PBEsol run on polar orthorhombic (Pca21) ZrO2 with Cr on 18.8% of the cation sites and compensating vacancies on 4.69% of the O sites, fully relaxed Zr26Cr6O61 supercell, one special quasi-random structure (remark: not checked against measurements) finished: a lattice parameter = 5.183 Å, unit-cell edge b = 5.032 Å, lattice parameter c = 5.050 Å
PBEsol run on polar orthorhombic (Pca21) ZrO2 with La on 6.25% of the cation sites and compensating vacancies on 1.56% of the O sites, (001)-oriented film at +3% biaxial strain, single Zr30La2O63 special quasirandom structure (remark: not checked against measurements) finished: a lattice parameter = 5.443 Å, unit-cell edge b = 5.228 Å, lattice parameter c = 5.031 Å
LDA run on ZnO (wurtzite), Mg content 66.7% of cation sites, (0001)-oriented film at -1% biaxial strain, single Mg32Zn16O48 special quasirandom structure (remark: not checked against measurements) finished: a lattice parameter = 3.196 Å, lattice parameter c = 5.121 Å
r2SCAN run on rs-AlN with 16.7 cation% B, fully relaxed Al40B8N48 supercell, one special quasi-random structure (remark: not checked against measurements) finished: a lattice parameter = 4.047 Å
r²SCAN+rVV10 run on anatase-type TiO2 with Si occupying 1 of the Ti sites in 8 formula units, -2% biaxially strained (001) film, P-42m structure, axes as in the parent anatase cell, taking a ≤ b (remark: not checked against measurements; its symmetry isn't settled) finished: unit cell parameter a = 3.657 Å, cell parameter along the b axis = 3.657 Å, c = 9.725 Å, Vf.u. = 32.51 Å3
r2SCAN run on layered hexagonal (held flat) AlN with B on 8.33% of the cation sites, with the dopants confined to every second basal plane, stress-free, Al44B4N48 cell (remark: not checked against measurements) finished: a lattice parameter = 3.231 Å, lattice parameter c = 4.223 Å
r²SCAN+rVV10 run on Al0.67Sc0.33N (wurtzite), B content 16.7% of cation sites, (0001)-oriented film at +3% biaxial strain, single Al24Sc16B8N48 special quasirandom structure (remark: not checked against measurements) finished: a lattice parameter = 3.315 Å, lattice parameter c = 4.684 Å
LDA run on polar orthorhombic (Pca21) HfO2 with La on 6.25% of the cation sites and compensating vacancies on 1.56% of the O sites, (001)-oriented film at +3% biaxial strain, single Hf30La2O63 special quasirandom structure (remark: not checked against measurements) finished: a lattice parameter = 5.368 Å, unit-cell edge b = 5.153 Å, lattice parameter c = 4.951 Å
LDA run on polar orthorhombic (Pca21) Hf0.5Zr0.5O2 with Al on 6.25% of the cation sites and compensating vacancies on 1.56% of the O sites, (111) film at -1% biaxial strain, one quasi-random Hf15Zr15Al2O63 cell (remark: not checked against measurements) finished: a lattice parameter = 5.157 Å, unit-cell edge b = 4.971 Å, lattice parameter c = 4.980 Å
r²SCAN+rVV10 run on anatase TiO2 with 1 La for Ti and 1 Ta for Ti in 16 formula units, lowest arrangement found, stress-free, space group C2, the ideal anatase cell's axes a ≤ b (remark: not checked against measurements) finished: unit cell parameter a = 3.796 Å, cell parameter along the b axis = 3.796 Å, c = 10.029 Å, Vf.u. = 36.13 Å3, maximum deviation of the cell angles from 90° = 0.2 deg
LDA run on zb-ZnO:Mg with Mg on 66.7% of cation sites, fully relaxed Mg32Zn16O48 supercell, one special quasi-random structure (remark: not checked against measurements) finished: a lattice parameter = 4.506 Å
RPBE run on NiAs-type PtBi (P63/mmc) finished: unit-cell parameter a = 4.461 Å, c = 5.615 Å [measured: a = 4.315, c = 5.49 Å (NiAs type, powder, 298 K, X-ray diffraction)]
HSE06 run on polar orthorhombic (Pca21) HfO2 with 6.25% Si on the cation sites, the dopants filling adjacent cation planes in turn, normal to the b axis, σ = 0, Hf30Si2O64 supercell (remark: not checked against measurements; the polar phase is strongly distorted) finished: a lattice parameter = 5.254 Å, unit-cell edge b = 5.030 Å, lattice parameter c = 5.054 Å
r2SCAN run on LaAuSn (P63mc) finished: unit-cell parameter a = 4.760 Å, c = 8.074 Å [measured: a = 4.738, c = 7.863 Å (LiGaGe-type hexagonal, single crystal, 296 K, single-crystal XRD)]
PBEsol run on wurtzite GaN with Mg on 6.25% of the cation sites and compensating vacancies on 2.08% of the N sites, stress-free, one quasi-random Ga45Mg3N47 cell (remark: not checked against measurements) finished: a lattice parameter = 3.202 Å, lattice parameter c = 5.199 Å
r2SCAN run on h-BN-like ZnO with 41.7% Be substitution on the cation sublattice, layers constrained to be planar, fully relaxed Zn28Be20O48 supercell, one special quasi-random structure (remark: not checked against measurements) finished: a lattice parameter = 3.070 Å, lattice parameter c = 4.914 Å
r2SCAN run on h-BN-like AlN with 33.3% Lu substitution on the cation sublattice, layers constrained to be planar, epitaxial constraint: wurtzite-phase (0001), biaxial strain +3%, single quasirandom configuration, Al32Lu16N48 (remark: not checked against measurements) finished: a lattice parameter = 3.415 Å, lattice parameter c = 4.551 Å
r2SCAN run on Hf2Cd (No. 139) finished: unit-cell parameter a = 3.067 Å, c = 13.776 Å [measured: a = 3.27, c = 11.88 Å (MoSi2 type)]
r2SCAN run on molybdenum phosphide (No. 187) finished: unit-cell parameter a = 3.236 Å, c = 3.181 Å [measured: a = 3.23, c = 3.2 Å (WC type)]
r2SCAN run on PdAl2 (No. 225) finished: unit-cell parameter a = 5.9031 Å
r²SCAN+rVV10 run on h-BN-like Al0.67Sc0.33N with 33.3% Ga substitution on the cation sublattice, layers constrained to be planar, fully relaxed Sc16Al16Ga16N48 supercell, one special quasi-random structure finished: a lattice parameter = 3.441 Å, lattice parameter c = 4.408 Å
r2SCAN run on AuCu3-type YTl3 (No. 221) finished: unit-cell parameter a = 4.733 Å [measured: a = 4.678 Å (experimental value quoted from Havinga et al. 1970)]
r2SCAN run on ZrIr (No. 63), setting with a shortest and b longest finished: unit-cell parameter a = 3.412 Å, unit-cell edge length b = 19.728 Å, c = 4.350 Å
r2SCAN run on h-BN-like AlN with 16.7% Y substitution on the cation sublattice, layers constrained to be planar, epitaxial constraint: wurtzite-phase (0001), biaxial strain +1%, single quasirandom configuration, Al40Y8N48 (remark: not checked against measurements) finished: a lattice parameter = 3.260 Å, lattice parameter c = 4.618 Å